{"compound": "YHCl2", "space_group": "P6_3/mmc", "method": "HSE06", "computed electronic band gap [eV]": 5.36}
{"compound": "C35H24Cu2N2O14", "space_group": "P-1", "method": "HSE06", "computed electronic band gap [eV]": 3.98}
{"compound": "MnBrCl", "space_group": "C2/m", "method": "r2SCAN+U+rVV10", "computed electronic band gap [eV]": 3.80}
{"compound": "V3SBr7", "space_group": "Cm", "method": "r2SCAN+U+rVV10", "computed electronic band gap [eV]": 0.97}
{"compound": "La2RuN3", "space_group": "Immm", "method": "r2SCAN", "computed electronic band gap [eV]": 0.00}
{"compound": "SrYPd10", "space_group": "Pmmm", "method": "r2SCAN", "computed electronic band gap [eV]": 0.00}
{"compound": "Tl3Cd2F7", "space_group": "I4/mmm", "method": "HSE06", "computed electronic band gap [eV]": 5.00}
{"compound": "CsSeO2F", "space_group": "P2_1/m", "method": "HSE06", "computed electronic band gap [eV]": 4.91}
{"compound": "ZnZr(SO4)3", "space_group": "R3c", "method": "HSE06", "computed electronic band gap [eV]": 5.92}
{"compound": "CaSO4", "space_group": "I41/a", "method": "HSE06", "computed electronic band gap [eV]": 8.25}
{"compound": "Bi4MgS7", "space_group": "Cm", "method": "HSE06", "computed electronic band gap [eV]": 1.79}
{"compound": "CoPd2Au", "space_group": "P4/mmm", "method": "r2SCAN", "computed electronic band gap [eV]": 0.00}
{"compound": "lutetium thiophosphate (LuPS4)", "space_group": "P2_1/c", "method": "HSE06", "computed electronic band gap [eV]": 3.13}
{"compound": "KGaSi", "space_group": "P-6m2", "method": "r2SCAN", "computed electronic band gap [eV]": 0.33}
{"compound": "RbBeP", "space_group": "C2/m", "method": "HSE06", "computed electronic band gap [eV]": 2.71}
{"compound": "Cs2PrSmS4", "space_group": "P2/m", "method": "HSE06", "remark": "4f levels left out", "computed electronic band gap [eV]": 2.99}
{"compound": "La3Ir2Ga9", "space_group": "Immm", "method": "r2SCAN", "computed electronic band gap [eV]": 0.00}
{"compound": "C15H18N2O", "space_group": "P1", "method": "HSE06", "computed electronic band gap [eV]": 4.59}
{"compound": "RbCa(NH2)3", "space_group": "C2/c", "method": "HSE06", "computed electronic band gap [eV]": 3.47}
{"compound": "LiNi2P3O10", "space_group": "P21/m", "method": "HSE06", "computed electronic band gap [eV]": 5.65}
{"compound": "Ru2Sb2O7", "space_group": "Fd-3m", "method": "HSE06", "computed electronic band gap [eV]": 0.62}
{"compound": "CaSbAsO6", "space_group": "P-31c", "method": "r2SCAN", "computed electronic band gap [eV]": 3.92}
{"compound": "AgGaGeSe4", "space_group": "I-4", "method": "HSE06", "computed electronic band gap [eV]": 2.29, "experiment": "Ag0.5Ga0.5Ge0.5Se2 (alloy, I-42d): band gap = 1.85 eV (optical absorption)"}
{"compound": "Mg2GaSbN4", "space_group": "Pmn2_1", "method": "HSE06", "computed electronic band gap [eV]": 2.64}